Q: What does MACE-MPA-0 (machine-learned potential) give for Cd3Hg3SSe5 (Cm, no. 8) (remark: without LO-TO splitting)?
A: The top zone-centre optical mode is 237 cm^-1.

Q: What does PET-OMat-S (machine-learned potential) give for ordered V3Sn0.5Si0.25Ge0.25 (Fm-3, no. 202) (remark: without LO-TO splitting)?
A: The top zone-centre optical mode is 338 cm^-1.

Task: estimate the DFT-LDA result for U2PN2 (I4/mmm, no. 139) (remark: doubtful; without LO-TO splitting).
Answer: top zone-centre optical mode 587 cm^-1

Q: What does PET-OMat-S (machine-learned potential) give for Pt3Ag2Cu2 (C2/m) (remark: without LO-TO splitting)?
A: The top zone-centre optical mode is 185 cm^-1.

Task: estimate the MACE-MPA-0 (machine-learned potential) result for ZrVMoN3 (I4mm, no. 107) (remark: without LO-TO splitting).
Answer: top zone-centre optical mode 593 cm^-1

Q: What does HSE06+D3(BJ) give for phenanthrene (C14H10) (at 6 GPa) (remark: doubtful: the cell isn't fully relaxed; without LO-TO splitting)?
A: The top zone-centre optical mode is 3305 cm^-1.
Measurements on C14H10 (P21) at ambient pressure find a highest zone-centre phonon of 3088 cm⁻¹ (295 K, Raman scattering).

Q: What does PET-OMAD-S (machine-learned potential) give for NiCuAsO (P4/nmm) (remark: without LO-TO splitting)?
A: The top zone-centre optical mode is 563 cm^-1.

Task: estimate the r2SCAN meta-GGA result for LaNbB4 (P6/mmm, no. 191) (remark: without LO-TO splitting).
Answer: top zone-centre optical mode 749 cm^-1

Task: estimate the PET-OMAD-S (machine-learned potential) result for ZrTa3Ge2 (Fmm2, no. 42) (remark: without LO-TO splitting).
Answer: top zone-centre optical mode 296 cm^-1

Task: estimate the GGA-PBEsol result for InFeRh4Al2 (P4/mmm, no. 123) (remark: not the ground state; without LO-TO splitting).
Answer: top zone-centre optical mode 334 cm^-1

Q: What does r2SCAN meta-GGA give for LaGa2 (P6/mmm, no. 191) (+1% uniaxial strain along [1-100]) (remark: without LO-TO splitting)?
A: The top zone-centre optical mode is 243 cm^-1.

Task: estimate the PET-MAD-S 1.6 (machine-learned potential) result for Nb4Au3 (P6/mmm) (remark: without LO-TO splitting).
Answer: top zone-centre optical mode 312 cm^-1

Task: estimate the PET-OMAD-S (machine-learned potential) result for Pb3MgSe4 (R-3m, no. 166) (remark: without LO-TO splitting).
Answer: top zone-centre optical mode 227 cm^-1

Task: estimate the SevenNet-l3i5 (machine-learned potential) result for Au7Cu (I4/mmm) (remark: without LO-TO splitting).
Answer: top zone-centre optical mode 140 cm^-1

Task: estimate the GGA-PBEsol result for Co5Ni7 (Cmmm, no. 65) (remark: without LO-TO splitting).
Answer: top zone-centre optical mode 293 cm^-1

Q: What does SevenNet-0 (machine-learned potential) give for Mn2IrO4 (P2/m) (remark: without LO-TO splitting)?
A: The top zone-centre optical mode is 508 cm^-1.